DFT results

Ti2AlC MAX phase by HSE06+D3 → formation energy per atom -0.8 eV per atom
KCN [Pmmn] by r2SCAN+D3 → formation energy per atom -0.4 eV per atom [measured: KCN (Fm-3m): formation enthalpy = -113 kJ/mol (298 K)]
NH6AsO4 [I-42d] by optB86b-vdW → formation energy per atom -0.9 eV per atom [measured: formation enthalpy = -1059.8 kJ/mol, or -0.91534 eV/atom (single crystal, 298.15 K)]
TmAu2 [I4/mmm] by BEEF-vdW, with its ensemble's spread → formation energy per atom -0.9 eV per atom
cubic BN by BLYP → formation energy per atom -1.1 eV per atom [measured: formation enthalpy = -266.1 kJ/mol (cubic (c-BN), 298 K)]
HfAg [P4/nmm] by LDA → formation energy per atom -0.2 eV per atom
rock-salt SrS by GGA-PBEsol → formation energy per atom -2.2 eV per atom [measured: formation enthalpy = -473 kJ/mol (298 K, thermochemical tables)]
orthorhombic Ba2SiO4 by PET-OMat (a learned potential that was trained on PBE), at its own relaxed structure and not DFT's → formation energy per atom -3.0 eV per atom [measured: formation enthalpy = -2284.9 kJ/mol (298 K)]
Cs2In2(Te4O10)(TeO3)2 [P-1] by BEEF-vdW → formation energy per atom -1.3 eV per atom
Na2In2SiS6 [Cc] by HSE06 → formation energy per atom -1.0 eV per atom
K2B4O7 [P-1] by r2SCANh → formation energy per atom -2.6 eV per atom [measured: K2B4O7 (phase not stated): formation enthalpy = -3326.3 kJ/mol (298 K)]
delafossite CuGaO2 [R-3m] by r2SCANh → formation energy per atom -1.5 eV per atom
MnP-type RhGe by rev-vdW-DF2 → formation energy per atom -0.5 eV per atom [measured: formation enthalpy = -113.8 kJ/mol (direct synthesis calorimetry)]
Li2O [Fm-3m] by MS2 → formation energy per atom -1.9 eV per atom [measured: formation enthalpy = -594 kJ/mol, or -2.05 eV/atom (298 K)]
GGG (Gd3Ga5O12) by LDA → formation energy per atom -2.9 eV per atom
Ni2NbSn [Fm-3m] by r²SCAN → formation energy per atom -0.2 eV per atom